DFT results

Within revPBE, elpasolite Rb₂NaYF₆ (space group Fm3̄m) is found to have a computed band gap of 6.52 eV.
Within GW (G₀W₀@PBE), In₂Ga₂SSe₃ (space group P3m1) is found to have a computed band gap of 1.43 eV.
hafnium zirconate (space group P4̄m2) ((001) in-plane biaxial strain of +3.6%, no out-of-plane cell relaxation) was studied in WC, where its computed band gap equals 3.59 eV.
An atomically thin sheet of In₃GaTe₄ was studied in LDA, where its computed band gap equals 1.16 eV.
Within HSEsol, ZrMoN2 (space group P-3m1) is found to have a computed band gap of 0.00 eV.
baddeleyite-type NbNO (space group P2₁/c) (biaxially strained by -1.5% in the (001) plane) was studied in HSE06@PBE, where its computed band gap equals 3.01 eV. Experimentally, NbNO (P21/c) has an optical gap of 2.1 eV (at an unstated temperature, on a film).
SnGeO2 (space group P4/nmm) was studied in rVV10, where its computed band gap equals 1.06 eV.
HfVO₄ (space group P4̄2₁m) (biaxially strained by -2% in the (001) plane) was studied in GGA-PBEsol, where its computed band gap equals 0.00 eV.
TiTa₂Nb₃N₆ (space group P3m1) was studied in LAK, where its computed band gap equals 0.00 eV.
Ir3Pt (space group Cmmm) was studied in GGA-PBE, where its computed band gap equals 0.00 eV.
chromium(III) tantalate (space group I4₁md) (ferromagnetic configuration) was studied in mBJ, where its computed band gap equals 2.74 eV. As measured, CrTaO4 (alloy, P42/mnm) has a band gap of 2.82 eV (UV-vis diffuse reflectance).
Within PBE0@PBE, rock salt sodium bromide (space group Fm3̄m) is found to have a computed band gap of 5.96 eV. As measured, it has a band gap of 7.7 eV (single crystal).